DFT results

hexagonal Zr5BSn3 in P63/mcm, hexagonal, uniaxial ε_[1-100] = +1%, ε_⊥ = 0 by PET-OMat-S (machine-learned potential) -> energy relative to the unstrained cell 1.327 meV/atom, uniaxial stress, positive in tension 2.060 GPa
Ba5SrTi4O14 in Amm2, +1% uniaxial strain along [001], other dimensions held by PBEsol -> theoretical band gap 1.9 eV
trigonal Zr2TiS2Se4 in P3m1, trigonal by LDA -> density of states within about 0.2 eV of the Fermi level 0.154 states/eV per atom
cubic strontium titanate, (111)-plane biaxial strain: +2.4% by PBEsol -> lowest optical phonon at the zone centre (negative if imaginary) -160.4 cm⁻¹, mean electronic relative permittivity 6.394, long-wavelength refractive index (mean over directions) 2.529 [lab value: unstrained SrTiO3 (Pm-3m): electronic permittivity 6.2 (square of refractive index), refractive index 2.4254 (at 560 nm, 293 K)]
orthorhombic MgCdHgTe3 in C2221, orthorhombic by PBEsol -> lowest optical phonon at the zone centre (negative if imaginary) 19.85 cm⁻¹
TlVBr6 in F-43m by GW (G0W0 from r2SCAN) -> theoretical band gap 1.7 eV
rhombohedral cadmium metagermanate in R-3c, rhombohedral by rSCAN -> hole mass (harmonic mean over directions) 1.941 m_e
C3H3IO2 in Cmce by r2SCAN+D3(BJ) -> lattice constant a 6.261 Å, lattice constant b 5.598 Å, lattice constant c 27.40 Å, density 2.739 g/cm³, mean distance to the nearest neighbour 1.211 Å, shortest distance from H to its first shell of neighbours 1.009 Å [lab value: a = 6.484, b = 5.637, c = 27.519 Å (213 K, diffraction, on the paper's own axes)]
Nb3Ta5 in P4/mmm by r2SCAN-L -> refractive index at 589 nm 2.682, refractive index at 193 nm 0.986, extinction coefficient at 193 nm 2.908
CB4Cl6O in R3m, +3% shear strain between [0001] and [11-20] by HSE06+D3 (remark: doubtful: the result may have an error that comes from the set-up or the analysis) -> electron effective mass 2.64 m_e
orthorhombic ordered GeS0.5Se0.5 in Pmn21, orthorhombic, (010)-plane biaxial strain: +1.6% by r2SCAN+rVV10 -> longest distance from S to its first shell of neighbours 2.467 Å
tetragonal tungsten trioxide in P-421m, tetragonal, (110)-plane biaxial strain: +1.5% by PBEsol -> theoretical smallest direct gap 0.964 eV [lab value: unstrained WO3 (P21/c): smallest direct gap 3.5 eV (direct optical gap, photoelectrochemical)]
trigonal ordered Hf0.25Zr0.75S0.25Te1.75 in P3m1, trigonal, (0001)-plane biaxial strain: +0.8% by r2SCAN+D3(BJ) -> volume 30 Å³/atom
monoclinic NbSn2Se2S4 in C2/m, monoclinic, (001)-plane biaxial strain: -0.75% by r2SCAN+D3(BJ) -> longest distance from S to its first shell of neighbours 2.639 Å, strain normal to the (001) plane 0.360 %
CoRh3Bi4P4 in P1, -2% biaxial strain in the (100) plane by PBEsol (remark: doubtful: the average over energy may be far from the value at the Fermi level itself, and can even change the other way) -> density of states within about 0.4 eV of the Fermi level 0.230 states/eV per atom
cubic V6CrGe in Pm-3, cubic, external pressure of 6 GPa by r2SCAN -> volume 13 Å³/atom